DFT results

- Al3Ga2InN6 (#8): MACE-MPA-0 (machine-learned potential) average volume per atom 11.7 A^3/atom
- Cd2F6Hg (#164): DFT (LDA) average volume per atom 12.8 A^3/atom
- B5NP4 (Cm), -1% uniaxial strain along [010]: PET-OMat-S (machine-learned potential) average volume per atom 10.4 A^3/atom
- corundum-type In2O3: CHGNet 0.3.0 (machine-learned potential) average volume per atom 13.3 A^3/atom; vs measured: volume 12.61 Å³/atom (diffraction)
- rocksalt AsZr: WC average volume per atom 19.9 A^3/atom; vs measured: AsZr (P63/mmc): volume 20.16 Å³/atom (diffraction)
- Cs2N2SZn3 (#191): PBE+D3(BJ) average volume per atom 29.1 A^3/atom
- cubic BAs (F-43m), +0.5% biaxial strain in the (001) plane: SevenNet-l3i5 (machine-learned potential) average volume per atom 14.1 A^3/atom; vs measured: unstrained BAs (F-43m): volume 13.63 Å³/atom (diffraction)
- Al2Ga2GeO8 (#12), +2.4% uniaxial strain parallel to [001]: MACE-MPA-0+D3(BJ) (machine-learned potential) average volume per atom 10.8 A^3/atom
- Al2As3B (#156): DFT-r2SCAN average volume per atom 19.9 A^3/atom
- Co6FeRuSi8 (#146): DFT-PBEsol average volume per atom 10.9 A^3/atom
- Pd, under 6 GPa pressure: GFN1-xTB (tight binding) average volume per atom 15.2 A^3/atom; vs measured: Pd (Fm-3m) at ambient pressure: volume 14.75 Å³/atom (diffraction)
- Mo2Si8TaW (#119), biaxial ε∥ = +3%, (001) plane: DFT-PBE average volume per atom 14.6 A^3/atom
- RuPt2NiSi2 (R-3m), at 5 GPa: PET-OMat-S (machine-learned potential) average volume per atom 14.8 A^3/atom
- Ba2Cu2PSb (#187), biaxial ε∥ = +1%, (0001) plane: PET-OMAD-S (machine-learned potential) average volume per atom 25.7 A^3/atom
- monoclinic BaBiO3 (C2/m), +2% biaxial strain in the (100) plane: DFT-PBE average volume per atom 17.5 A^3/atom; vs measured: unstrained BaBiO3 (C2/m): volume 16.42 Å³/atom (diffraction)
- Au2InNiSn (#156), under 4.5 GPa pressure: LAK average volume per atom 20.2 A^3/atom
- perovskite F3MnRb: CHGNet 0.3.0+D3(BJ) (machine-learned potential) average volume per atom 15.6 A^3/atom
- Mg3SSe2 (#36), biaxial ε∥ = +1.5%, (010) plane: DFT-PBEsol average volume per atom 25.2 A^3/atom
- B20 CoSi (P213), at 4 GPa: RPBE average volume per atom 10.9 A^3/atom
- TiMoN2 (Pmm2): DFT-r2SCAN average volume per atom 9.8 A^3/atom
- CoGePtSi (#31): DFT-PBEsol average volume per atom 13.8 A^3/atom
- Ba2O6SnZr (#225), under 8 GPa pressure: DFT-r2SCAN average volume per atom 13.8 A^3/atom
- AgAlCu3 (#160): PET-OMat-S (machine-learned potential) average volume per atom 13.8 A^3/atom
- Ni3Pd (#225), under 5 GPa pressure: DFT-PBE average volume per atom 11.9 A^3/atom